First-principles data

LAK predicts that tetragonal cesium indium bromide CsIn4Br5 (I4/m) (in the CsIn4I5 lattice) has a calculated VBM–CBM gap of 2.5 eV.
hybrid DFT (HSE06) predicts that Y2ScCuAg2O6 (C2) has a calculated VBM–CBM gap of 3.6 eV.
rSCAN predicts that cubic sodium magnesium phosphide NaMgP (F-43m) (in the NaMgAs lattice) has a calculated VBM–CBM gap of 1.7 eV.
evGW0@r²SCAN predicts that KMg4Sb3 (R-3m) has a calculated VBM–CBM gap of 1.5 eV.
r²SCAN+rVV10 gives Mg3Hg3Se4Te2 (P3m1) (remark: doubtful: the gap is so narrow that the bands may be crossed or inverted) a calculated VBM–CBM gap of 0.0 eV.
hybrid DFT (HSE06) predicts that trigonal rubidium tin arsenide RbSnAs (P3m1) has a calculated VBM–CBM gap of 0.7 eV.
DFT (r2SCAN) gives rhombohedral Co-Pt-Al compound Co3PtAl4 (R3) a calculated VBM–CBM gap of 0.0 eV.
DD-r²SCANH predicts that monoclinic GeLi2Se4Th (P2/m) has a calculated VBM–CBM gap of 1.8 eV.
WC predicts that tetragonal Pd-Zn compound PdZn2 (P4/mmm) has a calculated VBM–CBM gap of 0.0 eV.
hybrid DFT (HSE06) gives KRbNa2ZrS3Se (Cm) (remark: doubtful: the cells may differ in a second way, such as a distortion that only some of them made, so their differences needn't come from the stated change) a calculated VBM–CBM gap of 3.9 eV.
hybrid DFT (HSE06) predicts that CuInGa4Te8 (P-42m) has a calculated VBM–CBM gap of 1.1 eV.
hybrid DFT (HSE06) predicts that Ti2Al (P63/mmc) has a calculated VBM–CBM gap of 0.0 eV.
RS-DDH gives rocksaline MgMoN2 (+2% uniaxial strain parallel to [0001]) a calculated VBM–CBM gap of 1.4 eV.
hybrid DFT (HSE06) predicts that MgInAlO4 (R3m) has a calculated VBM–CBM gap of 4.3 eV.
DFT (LDA) gives cubic Sc-Ta-Al compound ScTaAl4 (F-43m) a calculated VBM–CBM gap of 0.0 eV.
hybrid DFT (HSE06) gives tetragonal F2O2Te (P4/mmm) a calculated VBM–CBM gap of 2.1 eV.
OFR2 predicts that tetragonal tantalum titanium silicide TaTiSi (I4/mmm) has a calculated VBM–CBM gap of 0.0 eV.
DFT (r2SCAN) predicts that cubic ordered Hg0.25Zn0.75Se (P-43m) has a calculated VBM–CBM gap of 1.1 eV.
hybrid DFT (HSE06) predicts that cubic Ta-Ni-Cu compound TaNi4Cu (F-43m) has a calculated VBM–CBM gap of 0.0 eV.
DFT-PBEsol gives rhombohedral Sr-Pd-Zn-Ga compound SrPdZnGa (R3m) a calculated VBM–CBM gap of 0.0 eV.
r²SCAN+SOC gives orthorhombic copper zinc silicide CuZn2Si (Pmm2) (in the CuZn2Al lattice) a calculated VBM–CBM gap of 0.0 eV.
DD-RSH-CAM gives tetragonal CHN a calculated VBM–CBM gap of 11.5 eV.
evGW0@PBEsol predicts that rhombohedral PS3Sn (R-3) (-3% uniaxial strain parallel to [11-20]) (remark: doubtful: the cells may differ in a second way, such as a distortion that only some of them made, so their differences needn't come from the stated change) has a calculated VBM–CBM gap of 2.1 eV.
CAM-B3LYP predicts that Na4BaSr3As4 (P-43m) has a calculated VBM–CBM gap of 4.3 eV.
DFT (LDA) gives trigonal S4Se2Ti3 (P3m1) a calculated VBM–CBM gap of 0.0 eV.
hybrid DFT (HSE06) predicts that HfZrCN (R3m) has a calculated VBM–CBM gap of 0.0 eV.
When unstrained AgInO2 (3-layer polytype, R-3m) is measured, the band gap is 2.05 eV (powder, diffuse reflectance). hybrid DFT (HSE06) predicts that delafossite AgInO2 (R-3m) (+1% uniaxial strain along [11-20]) has a calculated VBM–CBM gap of 1.7 eV.
Experimentally, CSi (F-43m) has a band gap of 2.3 eV. B1WC predicts that 3C-CSi (F-43m) has a calculated VBM–CBM gap of 2.3 eV.
HISS predicts that ScAu5 (P-62m) has a calculated VBM–CBM gap of 0.0 eV.
DD-r²SCANH predicts that rhombohedral gallium scandium oxide GaScO3 (R3c) has a calculated VBM–CBM gap of 6.8 eV.
MVS predicts that MgGeSe2 (P63mc) (on the lattice of MgGeS2) has a calculated VBM–CBM gap of 1.2 eV.
hybrid DFT (HSE06) predicts that tetragonal ordered AlP0.5As0.5 (P-4m2) (at 8 gigapascals) has a calculated VBM–CBM gap of 1.8 eV.